Simulation summary

| Crystal | Symmetry | Functional | Remark | Result | experiment |
|---|---|---|---|---|---|
| YZnGaO4 | R3m | HSE06 hybrid DFT | - | net moment 0.00 μB/atom | - |
| Cu3FeMnS4 | F-43m | r2SCAN meta-GGA | - | largest atomic moment 3.91 μB; magnetisation 0.00 T; lead of parallel spins over the best other order -331 meV per magnetic atom | - |
| Fe2O5Sr2 | Ima2 | r2SCAN meta-GGA | - | density 5.02 g/cm³; energy above competing phases -12 meV/atom; cohesive energy 5.40 eV/atom | - |
| MgS2Yb | R-3m | r2SCAN meta-GGA | - | net moment 0.00 μB/atom | - |
| B12Cr2V3 | P6/mmm | r2SCAN meta-GGA | - | largest atomic moment 0.97 μB; magnetisation 0.13 T; size of the spin polarisation at Fermi level 17 %; lead of parallel spins over the best other order 14 meV per magnetic atom | - |
| half-Heusler TiPdSn | F-43m | HSE06 hybrid DFT | - | theoretical least direct gap 1.67 eV | - |
| B2KNaS4 | P-1 | r2SCAN meta-GGA | - | net moment 0.00 μB/atom | - |
| Li3Mn4Ni4Ge4 | P-43m | r2SCAN meta-GGA | - | net moment 1.01 μB/atom | - |
| FMgPSr | P4/nmm | r²SCAN+rVV10 | - | energy of formation -2.31 eV/atom | - |
| F2KLi | C2/c | HSE06 hybrid DFT | - | net moment 0.00 μB/atom | - |
| As2KO8Ta | P-3m1 | r2SCAN meta-GGA | - | energy of formation -1.97 eV/atom | - |
| SiTaZr | P4/nmm | DFT (PBE) | - | energy of formation -0.71 eV/atom | - |
| Co4InLu | F-43m | r2SCAN meta-GGA | - | net moment 1.07 μB/atom | saturation moment per atom 0.5717 μB (single crystal, 5 K, SQUID magnetometry) |
| I4La2Te | C2/m | r²SCAN+rVV10 | - | volume 37.5 Å³/atom | - |
| AlCsO2 | Fd-3m | r²SCAN+rVV10 | - | energy of formation -2.84 eV/atom | - |
| Cs3Ag2Cd3F12 | P1 | DFT (PBE) | - | density 5.20 g/cm³; energy above competing phases 46 meV/atom; cohesive energy 3.23 eV/atom | - |
| La2MoO5 | I4/m | DFT (PBE) | - | net moment 0.00 μB/atom | - |
| Ni5O12S2 | C2/m | r²SCAN+U | the magnetic order is undecided | largest atomic moment 1.68 μB; magnetisation 0.00 T; lead of parallel spins over the best other order -14 meV per magnetic atom | - |
| orpiment (As2S3) | - | an optimally tuned hybrid (PBE-based) | - | tuned share of exact exchange at short range 23.6 %; spread of the Wannier function that it's tuned on 2.30 Å² | - |
| hexagonal GePd2 | - | DFT (PBE) | - | energy of formation -0.53 eV/atom | - |
| BO4PbV | Pnma | r2SCAN meta-GGA | - | volume 12.6 Å³/atom | - |
| As2I4 | P-1 | r²SCAN+D4 | - | density 4.62 g/cm³; energy above competing phases 10 meV/atom | - |
| HMn2NaS2 | I4mm | r2SCAN meta-GGA | - | volume 18.2 Å³/atom | - |
| Mn4Ni3O12Y | Im-3 | r2SCAN meta-GGA | - | energy of formation -1.98 eV/atom | - |